First-principles data

[r2SCAN+SOC] BaAg2Sn2 (I4/mmm), Rb substituting for Ba, 1 in 5 (remark: doubtful: it includes the strain energy of another functional's geometry): substitution energy = 1.9 eV
[r2SCAN+D3(BJ)] orthorhombic Pd2AuCu2 (Cmcm): formation energy = -0.1 eV per atom
[PBEsol] Ni2Cu13 (P-1): elastic Debye temperature = 395.7 K
[r2SCAN] monoclinic Zr4IrPt7Ag4 (C2/m), close pair: shortest distance between the two Ir atoms = 2.936 Å
[HSE06] tetragonal Pt8Sn (I4/mmm): calculated band gap = 0.0 eV
[r2SCAN+SOC] monoclinic BaPdIn (C2/m) (remark: doubtful: it includes the strain energy of another functional's geometry): formation energy = -0.7 eV per atom
[PET-OMAD-S (machine-learned potential)] tetragonal tetraberyllium boride (Be4B) (P4/nmm): volume = 8 Å³ per atom; vs experiment: volume 8.00 Å³/atom (diffraction)
[HSE06+D3] rhombohedral SrCdAsI (R-3m): calculated smallest direct gap = 1.446 eV
[r2SCAN] orthorhombic Sc8TaSbS4 (Amm2): density = 4.528 g/cm³, mean distance to the nearest neighbour = 2.607 Å, lattice constant a = 12.87 Å, lattice constant b = 3.663 Å, lattice constant c = 12.30 Å, mean distance from Sb to its 6 nearest neighbours = 2.922 Å
[HSE06] orthorhombic Sc3Mn2PdGe3 (010) surface (Amm2), 5.6 Å film (remark: not the ground state): magnetic moment = 1.0 μB per atom
[PBEsol+D3] monoclinic In4PAsBiSb (Pm): energy of mixing from In4PAsSb2 and In4PAsBi2 in the Amm2 structure = 1.755 meV/atom
[r2SCAN] tetragonal Ti2In5 (100) surface (P4/mbm), 14.9 Å film: calculated band gap = 0.0 eV; vs experiment: bulk Ti2In5 (P4/mbm): band gap 0 eV (metallic, no gap)
[PBEsol] trigonal CV2 (P-3m1), O incorporated on the C sublattice (O_C), 1 in 9: density of states within about 0.4 eV of the Fermi level = 0.581 states/eV per atom
[r2SCAN] hexagonal YCuSi (P-6m2): density of states within about 0.4 eV of the Fermi level = 0.535 states/eV per atom
[r2SCAN+SOC] tetragonal BaRh2SnAs (I4mm), P incorporated on the As sublattice (P_As), 1 in 5: density of states within about 0.4 eV of the Fermi level = 0.461 states/eV per atom
[PBEsol] rhombohedral SrCaNCl (R3m): elastic constant C33 = 103.4 GPa, elastic constant C44 = 32.16 GPa, Poisson's ratio (Hill average) = 0.245, longitudinal speed of sound in a polycrystal = 5.404 km/s, transverse speed of sound in a polycrystal = 3.141 km/s, elastic Debye temperature = 380.1 K